When La4N3F3 (P2/m, #10) is calculated with DFT-r2SCAN, the frequency of the lowest Γ-point optical mode (negative values denote imaginary frequencies) is -75.78 1/cm. We ran rigid-ion Morse (force field) on manganese(II) chromite (I41md, #109) (remark: doubtful) and found that its frequency of the lowest Γ-point optical mode (negative values denote imaginary frequencies) is 162.3 1/cm. We ran DFT-PBEsol on C (Fd-3m) (-2% biaxial strain in the (001) plane) and found that its frequency of the lowest Γ-point optical mode (negative values denote imaginary frequencies) is 1342 1/cm. We ran PET-OMat-S (machine-learned potential) on Cs2ZrPCl (P-6m2, #187) and found that its frequency of the lowest Γ-point optical mode (negative values denote imaginary frequencies) is 27.92 1/cm. When indium monophosphide (I4/mcm, #140) is calculated with DFT-PBEsol, the frequency of the lowest Γ-point optical mode (negative values denote imaginary frequencies) is -155.3 1/cm. When SnSi2 (I-4m2, #119) ((110) in-plane biaxial strain of +1.6%, no out-of-plane cell relaxation) is calculated with DFT-r2SCAN, the frequency of the lowest Γ-point optical mode (negative values denote imaginary frequencies) is 71.28 1/cm. When MgGa2As2 (R-3m, #166) is calculated with PET-MAD-S 1.6 (machine-learned potential), the frequency of the lowest Γ-point optical mode (negative values denote imaginary frequencies) is 78.77 1/cm. In experiments on LiI (Fm-3m), the refractive index is 1.955 (at 589.3 nm). In experiments on LiI (phase not stated), the electronic permittivity is 3.8 (square of refractive index). When LiI (P63/mmc) is calculated with RPBE+D3, the frequency of the lowest Γ-point optical mode (negative values denote imaginary frequencies) is 53.59 1/cm, the ⟨ε∞⟩ is 4.081, the n∞ (orientational average) is 2.020 and the double refraction (ne − no) is -0.005. We ran DFT-PBEsol on a free-standing 2D crystal of TiSeTe and found that its frequency of the lowest Γ-point optical mode (negative values denote imaginary frequencies) is 72.07 1/cm. When Y3Al4N7 (C2/m) is calculated with PET-OMat-S (machine-learned potential), the frequency of the lowest Γ-point optical mode (negative values denote imaginary frequencies) is 84.56 1/cm. When Sn2GeSi (Pmm2) (+2% biaxial strain in the (001) plane, other dimensions held) is calculated with GFN1-xTB (tight binding), the frequency of the lowest Γ-point optical mode (negative values denote imaginary frequencies) is 36.96 1/cm. We ran DFT-PBEsol on B3 zinc monoxide (+3.6% [001]/[110] shear strain) and found that its frequency of the lowest Γ-point optical mode (negative values denote imaginary frequencies) is 382.7 1/cm. When In2GaPAs2 (Imm2, #44) is calculated with MACE-MPA-0 (machine-learned potential), the frequency of the lowest Γ-point optical mode (negative values denote imaginary frequencies) is 57.28 1/cm. When NaYbSe2 (R-3m, #166) is calculated with DFT-PBE, the frequency of the lowest Γ-point optical mode (negative values denote imaginary frequencies) is 102.6 1/cm. When Fe4CoPdNi2 (Amm2, #38) is calculated with PET-OMat-S (machine-learned potential), the frequency of the lowest Γ-point optical mode (negative values denote imaginary frequencies) is 91.32 1/cm. We ran PET-OMat-S (machine-learned potential) on Ru2Co2Cu3Al7 (P4mm, #99) and found that its frequency of the lowest Γ-point optical mode (negative values denote imaginary frequencies) is 60.42 1/cm. When MnFe2Ni (P4mm, #99) is calculated with PET-OMat-S (machine-learned potential), the frequency of the lowest Γ-point optical mode (negative values denote imaginary frequencies) is 153.0 1/cm. We ran vdW-DF-cx on KAlNCl (R3m, #160) and found that its frequency of the lowest Γ-point optical mode (negative values denote imaginary frequencies) is -119.4 1/cm. We ran DFT-r2SCAN on hcp copper and found that its frequency of the lowest Γ-point optical mode (negative values denote imaginary frequencies) is 106.1 1/cm. When CaSc2SnO6 (R-3) is calculated with SevenNet-l3i5 (machine-learned potential), the frequency of the lowest Γ-point optical mode (negative values denote imaginary frequencies) is 142.4 1/cm. We ran PET-OMAD-S (machine-learned potential) on Bi2Ga2AlN5 (I-4m2, #119) and found that its frequency of the lowest Γ-point optical mode (negative values denote imaginary frequencies) is -114.7 1/cm. When Rb2CaH4 (I4/mmm, #139) (-1% (110) biaxial strain) is calculated with PET-MAD-S 1.6 (machine-learned potential), the frequency of the lowest Γ-point optical mode (negative values denote imaginary frequencies) is 61.17 1/cm. We ran PET-MAD-S 1.6 (machine-learned potential) on Zr3Nb3Ga2 (Pmm2) and found that its frequency of the lowest Γ-point optical mode (negative values denote imaginary frequencies) is 80.89 1/cm. When GeHf2N4 (P21/m, #11) is calculated with MACE-MPA-0 (machine-learned potential), the frequency of the lowest Γ-point optical mode (negative values denote imaginary frequencies) is 73.51 1/cm.